{"compound": "tetragonal HfVNi2Ge4", "space_group": "P4mm", "system": "on the lattice of HfTiNi2Ge4", "method": "GGA-PBEsol", "density of states within about 0.2 eV of the Fermi level [states/eV per atom]": 0.753, "spin polarisation near the Fermi level [%]": -10.83, "largest spin moment on one atom [μB]": 0.474}
{"compound": "tetragonal Mg3Sc4Al", "space_group": "P4/mmm", "method": "GGA-PBEsol", "density of states within about 0.2 eV of the Fermi level [states/eV per atom]": 0.984, "shear modulus (Hill average) [GPa]": 32.58, "Young's modulus (Hill average) [GPa]": 82.16, "elastic constant C11 [GPa]": 76.07, "elastic constant C12 [GPa]": 46.04, "elastic constant C13 [GPa]": 50.82}
{"compound": "YPt3Ge", "space_group": "P4mm", "method": "HSE", "density of states within about 0.2 eV of the Fermi level [states/eV per atom]": 0.336, "shear modulus (Hill average) [GPa]": 57.65, "Young's modulus (Hill average) [GPa]": 151.6, "elastic constant C11 [GPa]": 214.0, "elastic constant C12 [GPa]": 105.3, "elastic constant C13 [GPa]": 94.10}
{"compound": "cubic Hf3In", "space_group": "Pm-3n", "system": "at 6 GPa", "method": "r2SCAN+SOC", "density of states within about 0.2 eV of the Fermi level [states/eV per atom]": 0.765}
{"compound": "tetragonal Sc2S", "space_group": "P4/nmm", "method": "AM05", "density of states within about 0.2 eV of the Fermi level [states/eV per atom]": 0.832}
{"compound": "orthorhombic HfNb2Mo", "space_group": "Immm", "method": "DFT-LDA", "density of states within about 0.2 eV of the Fermi level [states/eV per atom]": 1.130, "mean Fermi velocity [10⁵ m/s]": 4.137}
{"compound": "rhombohedral ZrTi2TaN4", "space_group": "R3m", "method": "SOGGA", "density of states within about 0.2 eV of the Fermi level [states/eV per atom]": 0.396}
{"compound": "cubic trimanganese silicide", "space_group": "Pm-3m", "system": "on the lattice of Mn3Ge", "experimental value": "unstrained Mn3Si (D0_3, Fm-3m): ordered moment 0.19 μB (for Mn, 4.2 K, B/D sites)", "method": "r²SCAN", "density of states within about 0.2 eV of the Fermi level [states/eV per atom]": 0.643, "mean Fermi velocity [10⁵ m/s]": 2.724, "spin polarisation near the Fermi level [%]": -49.00, "largest spin moment on one atom [μB]": 3.240}
{"compound": "delta-AuSn", "space_group": "P63/mmc", "system": "-2.4% biaxial strain in the (0001) plane", "method": "vdW-DF", "density of states within about 0.2 eV of the Fermi level [states/eV per atom]": 0.381, "mean Fermi velocity [10⁵ m/s]": 10.86, "mean in-plane stress, positive in tension [GPa]": -1.711}
{"compound": "tetragonal Mn2CoIn", "space_group": "P4mm", "method": "SCAN", "density of states within about 0.2 eV of the Fermi level [states/eV per atom]": 0.788, "mean Fermi velocity [10⁵ m/s]": 2.699, "spin polarisation near the Fermi level [%]": -47.03, "largest spin moment on one atom [μB]": 3.589}
{"compound": "infinite-layer SrCuO2", "space_group": "P4/mmm", "system": "+2.4% uniaxial strain along [110]", "method": "DFT-LDA", "density of states within about 0.2 eV of the Fermi level [states/eV per atom]": 0.188, "mean Fermi velocity [10⁵ m/s]": 6.507}
{"compound": "tetragonal Hf2MoCu", "space_group": "P4/mmm", "system": "on the lattice of Hf2MoPt", "method": "rev-vdW-DF2", "density of states within about 0.2 eV of the Fermi level [states/eV per atom]": 0.894, "mean Fermi velocity [10⁵ m/s]": 3.906}
{"compound": "hexagonal Fe3Sn", "system": "+1% uniaxial strain along [1-100], other dimensions held", "experimental value": "unstrained Fe3Sn (P63/mmc): ordered moment 2.27 μB (single crystal, for Fe, 2 K, SQUID saturation magnetisation per Fe)", "method": "BLYP", "density of states within about 0.2 eV of the Fermi level [states/eV per atom]": 0.619, "spin polarisation near the Fermi level [%]": -10.26, "largest spin moment on one atom [μB]": 2.401}
{"compound": "Ni2In-type magnesium silicide", "method": "DFT-LDA", "density of states within about 0.2 eV of the Fermi level [states/eV per atom]": 0.398}
{"compound": "orthorhombic NbMoAgAl5", "space_group": "Pmm2", "method": "TPSS", "density of states within about 0.2 eV of the Fermi level [states/eV per atom]": 0.338}
{"compound": "L11 PtCu", "space_group": "R-3m", "method": "GGA-PBEsol", "density of states within about 0.2 eV of the Fermi level [states/eV per atom]": 0.426, "mean Fermi velocity [10⁵ m/s]": 7.407, "Drude plasma energy (mean over directions) [eV]": 7.002, "Drude plasma energy (in the basal plane) [eV]": 7.829, "Drude plasma energy (along c) [eV]": 4.952, "resistivity times mean free path, ρλ (mean over directions) [10⁻¹⁶ Ω m²]": 8.257}
{"compound": "tetragonal MgNb2Ni3", "space_group": "P4/mmm", "method": "r2SCAN+rVV10", "density of states within about 0.2 eV of the Fermi level [states/eV per atom]": 0.671}
{"compound": "orthorhombic molybdenum diphosphide", "space_group": "Cmc21", "system": "+6.75% shear strain between [001] and [010]", "method": "DFT-LDA", "density of states within about 0.2 eV of the Fermi level [states/eV per atom]": 0.186, "energy relative to the unstrained cell [meV/atom]": 32.88, "shear stress [GPa]": 10.82}
{"compound": "B33 NiTi", "space_group": "Cmcm", "system": "-0.5% biaxial strain in the (001) plane", "method": "HSE", "density of states within about 0.2 eV of the Fermi level [states/eV per atom]": 0.259, "mean Fermi velocity [10⁵ m/s]": 4.050, "energy relative to the unstrained cell [meV/atom]": 0.310, "mean in-plane stress, positive in tension [GPa]": -1.023}
{"compound": "orthorhombic MoWGe4", "space_group": "Cmmm", "system": "at 3 GPa", "method": "HSE", "density of states within about 0.2 eV of the Fermi level [states/eV per atom]": 0.077}
{"compound": "tetragonal Ba2TaSnO6", "space_group": "P4/mmm", "system": "-1.5% uniaxial strain along [110]", "method": "HSE", "density of states within about 0.2 eV of the Fermi level [states/eV per atom]": 0.076, "energy relative to the unstrained cell [meV/atom]": 2.278, "uniaxial stress, positive in tension [GPa]": -3.361}
{"compound": "tetragonal LaTaNbCu2", "space_group": "I-4m2", "method": "SCAN", "density of states within about 0.2 eV of the Fermi level [states/eV per atom]": 1.234}
{"compound": "SrCuP", "space_group": "P63/mmc", "method": "optB88-vdW", "density of states within about 0.2 eV of the Fermi level [states/eV per atom]": 0.064}
{"compound": "rhombohedral Ga3In2S2", "space_group": "R-3m", "method": "vdW-DF3-opt1", "density of states within about 0.2 eV of the Fermi level [states/eV per atom]": 0.333}
{"compound": "trigonal Ge4PbC3", "space_group": "P3m1", "method": "r²SCAN", "density of states within about 0.2 eV of the Fermi level [states/eV per atom]": 0.214}
{"compound": "Ni2AuGa", "space_group": "P4/mmm", "system": "+2.4% biaxial strain in the (001) plane, other dimensions held", "method": "HSE12s", "density of states within about 0.2 eV of the Fermi level [states/eV per atom]": 0.189, "mean Fermi velocity [10⁵ m/s]": 4.922, "energy relative to the unstrained cell [meV/atom]": 15.94, "mean in-plane stress, positive in tension [GPa]": 7.765}
{"compound": "NiCu6Zn", "space_group": "P4/mmm", "method": "r²SCAN", "density of states within about 0.2 eV of the Fermi level [states/eV per atom]": 0.336}
{"compound": "tetragonal LaYSb2B2N2", "space_group": "P4mm", "method": "DFT-LDA", "density of states within about 0.2 eV of the Fermi level [states/eV per atom]": 0.397}
{"compound": "CaYPt4Ga2", "space_group": "P-6m2", "method": "N12", "density of states within about 0.2 eV of the Fermi level [states/eV per atom]": 0.465}
{"compound": "WMoAl2", "space_group": "Pm", "method": "DFT-LDA", "density of states within about 0.2 eV of the Fermi level [states/eV per atom]": 0.513}
{"compound": "tetragonal TiMo5Pt2", "space_group": "P-4m2", "method": "GGA-PBEsol", "density of states within about 0.2 eV of the Fermi level [states/eV per atom]": 1.109, "shear modulus (Hill average) [GPa]": 97.07, "Young's modulus (Hill average) [GPa]": 259.7, "elastic constant C11 [GPa]": 489.8, "elastic constant C12 [GPa]": 166.5, "elastic constant C13 [GPa]": 159.5}
{"compound": "orthorhombic SnSi3", "space_group": "Cmcm", "system": "-2% biaxial strain in the (001) plane", "method": "GGA-PBEsol", "density of states within about 0.2 eV of the Fermi level [states/eV per atom]": 0.148, "energy relative to the unstrained cell [meV/atom]": 8.819, "mean in-plane stress, positive in tension [GPa]": -2.856}